[HSE06] Ru4TaTi3 (space group Pmmm): density of states within about 0.2 eV of the Fermi level = 0.200 states/eV per atom
[r²SCAN+SOC] AlLaSn (space group P63/mmc): volume = 26.8 Å³ per atom
[PBEsol] CHf2 (space group P-31m): density of states within about 0.2 eV of the Fermi level = 0.836 states/eV per atom
[SCAN] AlCoPtTi (space group I-4m2) (remark: doubtful: the average over energy may be far from the value at the Fermi level itself, and can even change the other way): density of states within about 0.2 eV of the Fermi level = 0.310 states/eV per atom
[PBEsol] Y3CuZrS7 (space group P63mc): bulk modulus = 67 GPa
[PET-MAD-S 1.6 (machine-learned potential)] Al2As3BiIn2 (space group R3m): lowest optical phonon at the zone centre (negative if imaginary) = 28.55 cm⁻¹
[r²SCAN+D3(BJ)-ATM] ordered Al1.5Ga0.5S3 (space group P1): mean electronic relative permittivity = 4.727, long-wavelength refractive index (mean over directions) = 2.174
[PBEsol] Sr3YAl8 (space group P3m1): lowest optical phonon at the zone centre (negative if imaginary) = 96.59 cm⁻¹, resistivity from phonons at 300 K (in the basal plane) = 32.42 μΩ cm, resistivity from phonons at 300 K (along c) = 30.75 μΩ cm, electron-phonon coupling constant λ = 0.418, electrons' mean free path at 300 K = 5.788 nm
[HSE06] MgPb2SnTe4 (space group C2/m), at 3 gigapascals: lowest optical phonon at the zone centre (negative if imaginary) = 47.47 cm⁻¹
[LDA] YVN2 (space group R-3m): resistivity times mean free path, ρλ (in the basal plane) = 12.51 10⁻¹⁶ Ω m², resistivity times mean free path, ρλ (along c) = 16.34 10⁻¹⁶ Ω m²
[EAM (force field)] MgZr3 (space group Pmm2): volume = 22.5 Å³ per atom
[r²SCAN-L] ZrPtGe (space group F-43m): mean electron mass = 1.14 electron masses
[optB86b-vdW] RbHg4P2Bi (space group R-3m) (remark: doubtful: it includes the strain energy of another functional's geometry): energy of formation = 0.00 eV per atom
[HSE06] Rh6CuNiAl4 (space group I4/mmm): volume = 13.0 Å³ per atom
[MN12-SX] Bi2Mg2Sr (space group I4/mmm), +2% biaxial strain in (001), no Poisson relaxation: computed smallest direct gap = 0.737 eV
[r²SCAN+rVV10] Cu2GeHgS2Te2 (space group Fmm2) (remark: doubtful: it includes the strain energy of another functional's geometry): energy of formation = -0.23 eV per atom
[r²SCAN] Ti2In2N (space group R-3m): resistivity at 300 K = 39.1 μΩ cm
[HSE06] AlSbO4 (aluminium antimonate) (space group P3121): computed smallest direct gap = 4.777 eV
[PET-OMAD-S (machine-learned potential)] ordered BeSn0.5Ge0.5P2 (space group I-4): elastic constant C44 = 62.65 GPa, Poisson's ratio (Hill average) = 0.240, longitudinal speed of sound in a polycrystal = 6.237 km/s, transverse speed of sound in a polycrystal = 3.646 km/s, elastic Debye temperature = 456.0 K
[HSE06] Al2Ta (space group Cmmm): density of states within about 0.2 eV of the Fermi level = 0.341 states/eV per atom
[HSE06] CTaV2 (space group Cmcm): volume = 11.6 Å³ per atom
[SCAN+rVV10] TiSe2 (titanium(IV) selenide) (space group P42/mnm): volume = 22.5 Å³ per atom [experiment: TiSe2 (P-3m1): volume 21.80 Å³/atom (diffraction)]
[PBEsol] Ge2O3 (space group P21/c): energy of formation = -1.43 eV per atom
[r²SCAN] Ti2GaGe3 (space group Amm2), +0.8% biaxial strain in the (001) plane: lattice constant a = 3.697 Å, lattice constant b = 3.689 Å, lattice constant c = 14.12 Å, density = 6.612 g/cm³, mean distance to the nearest neighbour = 2.623 Å, shortest distance from Ge to its first shell of neighbours = 2.596 Å